First-principles data

formula  space group  system  method  remark  result  observed
I5InPb2  Fmmm  zinc incorporated on the indium sublattice (ZnIn), 1 in every 4 substituted  WC  doubtful  calculated largest spacing between adjacent energy levels near the Fermi level 0.860 eV  -
hexagonal H3O3Y  -  strontium incorporated on the yttrium sublattice (SrY), 1 in every 4 substituted  DFT-r2SCAN  -  calculated largest spacing between adjacent energy levels near the Fermi level 4.346 eV; calculated energy gap between occupied and unoccupied states 0.000 eV  -
AgCsMgSe2  C2/m  neutral vacant selenium site (VSe), simulation box of 30 atoms  BLYP  -  calculated largest spacing between adjacent energy levels near the Fermi level 1.819 eV; calculated energy gap between occupied and unoccupied states 1.819 eV  -
AgKMgS2  P2/c  neutral oxygen at an interstitial site (O_i), simulation box of 40 atoms  DD-r2SCANH  -  calculated largest spacing between adjacent energy levels near the Fermi level 4.315 eV; calculated energy gap between occupied and unoccupied states 4.315 eV  -
Cd6ZnS7  I-4m2  neutral Zn-on-Cd antisite (site 1 of 3), 28-atom cell  DFT-HSE06  -  calculated largest spacing between adjacent energy levels near the Fermi level 2.187 eV; calculated energy gap between occupied and unoccupied states 2.187 eV  -
Pb4S3Se2Sn  Imm2  -  DFT-HSE06  -  calculated largest spacing between adjacent energy levels near the Fermi level 0.544 eV; calculated energy gap between occupied and unoccupied states 0.544 eV  -
MnWO4  Cmcm  -  DFT-HSE06  not the ground state  calculated largest spacing between adjacent energy levels near the Fermi level 4.030 eV; calculated energy gap between occupied and unoccupied states 4.030 eV; largest atomic spin magnetic moment 4.406 μ_B  MnWO4 (P2/c): ordered moment 4.42 μB (for Mn)
GeSSb4Te6  P-3m1  -  revM06  -  calculated largest spacing between adjacent energy levels near the Fermi level 1.515 eV; calculated energy gap between occupied and unoccupied states 1.515 eV  -
zircon-type HfO4Si  -  -  SOGGA  -  calculated largest spacing between adjacent energy levels near the Fermi level 5.400 eV; calculated energy gap between occupied and unoccupied states 5.400 eV  HfO4Si (amorphous): band gap 6.0 eV
N2ScY  C2  neutral vacant nitrogen site (VN) (site 1 of 3), simulation box of 36 atoms  DFT-HSE06  -  calculated largest spacing between adjacent energy levels near the Fermi level 0.564 eV; calculated energy gap between occupied and unoccupied states 0.000 eV  -
monoclinic NbO4Y  -  manganese incorporated on the niobium sublattice (MnNb), 1 in every 4 substituted  r2SCAN+rVV10  -  calculated largest spacing between adjacent energy levels near the Fermi level 1.798 eV; calculated energy gap between occupied and unoccupied states 1.798 eV  undoped NbO4Y (monoclinic fergusonite, C2/c): band gap 4.55 eV (powder, UV-vis diffuse reflectance)
Ge5Si  P2/m  gallium incorporated on the silicon sublattice (GaSi), 1 in every 8 substituted  r2SCAN+D3(BJ)  -  calculated largest spacing between adjacent energy levels near the Fermi level 0.469 eV; calculated energy gap between occupied and unoccupied states 0.000 eV  -
HfNb3O6  R-3  As substituting for O (3-fold site), 1 in 24  r2SCAN+D3(BJ)  -  calculated largest spacing between adjacent energy levels near the Fermi level 0.717 eV; calculated energy gap between occupied and unoccupied states 0.280 eV  -
CaH4O6Se  C2/c  neutral vacant oxygen site (VO) (next to 2 H), simulation box of 24 atoms  DFT-PBEsol  -  calculated largest spacing between adjacent energy levels near the Fermi level 3.968 eV; calculated energy gap between occupied and unoccupied states 3.968 eV  -
ordered In0.25Al0.75As0.5Sb0.5  Cmm2  neutral antimony-on-indium antisite (SbIn), simulation box of 32 atoms  DFT-HSE06  -  calculated largest spacing between adjacent energy levels near the Fermi level 0.468 eV; calculated energy gap between occupied and unoccupied states 0.468 eV  -
CuKTe  P63/mmc  -  HLE17  -  calculated largest spacing between adjacent energy levels near the Fermi level 1.580 eV; calculated energy gap between occupied and unoccupied states 1.580 eV  -